First-principles data

PET-OMAD-S (machine-learned potential) predicts that orthorhombic MgSiP₂ (Pna2₁) has an atomic volume of 20.9 A^3/atom. In the lab, MgSiP2 (I-42d) shows a volume of 20.65 Å³/atom (diffraction).
DFT (LDA) gives Y₂C electride (R-3m) an atomic volume of 21.5 A^3/atom. When it is measured, the volume is 22.71 Å³/atom (diffraction).
MACE-MPA-0 (machine-learned potential) gives Mo3Ru (Fm-3m) an atomic volume of 15.2 A^3/atom.
EAM (force field) gives orthorhombic NiCu₅ (Cmmm) an atomic volume of 11.7 A^3/atom.
MACE-MPA-0 (machine-learned potential) gives monoclinic MgBe₃O₄ (Cm) an atomic volume of 8.4 A^3/atom.
PBE+D3(BJ) gives 1T-TiSe2 (P-3m1) an atomic volume of 20.5 A^3/atom. Measurements on TiSe2 (P-3m1) find a volume of 21.80 Å³/atom (diffraction).
AM05 predicts that monoclinic Sr₂Hf₂Pb₂As (Cc) has an atomic volume of 27.9 A^3/atom.
DFT (r2SCAN) predicts that triclinic NaAgCo₂O₄ (P-1) has an atomic volume of 9.9 A^3/atom.
DFT (PBE) gives hexagonal close-packed Al an atomic volume of 16.6 A^3/atom. In experiments on Al (Fm-3m), the volume is 16.41 Å³/atom (diffraction).
DFT (PBEsol) gives cubic ZrSiO₄ (F-43m) an atomic volume of 23.4 A^3/atom. As measured, ZrSiO4 (I41/amd) has a volume of 10.88 Å³/atom (diffraction).
DFT (PBEsol) predicts that tetragonal Nb₂ZrTiO₈ (I4/mmm) has an atomic volume of 10.1 A^3/atom.
PET-MAD-S 1.6 (machine-learned potential) gives rhombohedral ZnS (R3m) an atomic volume of 19.6 A^3/atom. Experiment gives ZnS (10-layer polytype, P63mc) a volume of 19.76 Å³/atom (diffraction).
DFT (PBEsol) predicts that Al2InB3As6 (Cm) has an atomic volume of 18.8 A^3/atom.
DFT (LDA) predicts that orthorhombic W₂Mo (Fmmm) has an atomic volume of 15.4 A^3/atom.
DFT (PBEsol) predicts that tetragonal NiIr (P4/mmm) has an atomic volume of 12.3 A^3/atom.
DFT (PBEsol) predicts that trigonal Cu₃Ni₃Se₅S (P3m1) has an atomic volume of 17.5 A^3/atom.